DFT (PBE) predicts that B1 MgTe has a volume of 26.6 Å³/atom. In the lab, MgTe (P63mc) shows a volume of 32.42 Å³/atom (diffraction).

DFT (PBEsol) predicts that SbSe₂ (#15) has a volume of 27.6 Å³/atom.

DFT (PBEsol) gives ordered Ga₀.₅Al₀.₅P (#160) (-4.5% biaxial strain in the (0001) plane) a volume of 19.5 Å³/atom.

DFT (PBEsol) gives CuIr₂ (#140) a bulk modulus K of 282 GPa.

hybrid DFT (HSE06) predicts that CsMgCl3 (R-3m) has a calculated E_g of 6.55 eV. Measurements on CsMgCl3 (P63/mmc) find a band gap of 8.5 eV.

rev-vdW-DF2 gives Ge₂SbBiS₅ (#156) a volume of 22.9 Å³/atom.

DFT (PBEsol) predicts that Si₂N₂O (#36) (-1.5% biaxial strain in the (001) plane) has a lowest zone-center optical phonon frequency (negative if imaginary) of 188.5 cm^-1, an average ε_∞ of 3.415 and a static refractive index n(0) averaged over directions of 1.848. As measured, unstrained Si2N2O (sinoite, Cmc21) has a refractive index of 1.855 (at 589 nm, greatest principal value).

PET-MAD-S 1.6+D3(BJ) (machine-learned potential) gives ZnSiN2 (R3m) (+0.8% biaxial strain in the (0001) plane) a lowest zone-center optical phonon frequency (negative if imaginary) of 183.0 cm^-1.

DFT (PBEsol) predicts that Y3ReB7 (Cmcm) (-2.4% biaxial strain in the (001) plane) has a volume of 11.2 Å³/atom. As measured, unstrained Y3ReB7 (Cmcm) has a volume of 11.98 Å³/atom (diffraction).

DFT (PBEsol) predicts that Co₃Rh (#187) has a formation energy of 0.06 eV atom⁻¹.

AM05 predicts that Ta₂LiNaO₆ (#146) (-1% biaxial strain in the (10-10) plane) has a calculated smallest direct gap of 3.215 eV.

DFT (PBEsol) predicts that Ca3PSb (Pmm2) (-1.5% biaxial strain in the (010) plane) has a total energy per atom referenced to zero strain of 2.543 meV per atom and an avg. in-plane stress (+ = tension) of -0.775 GPa.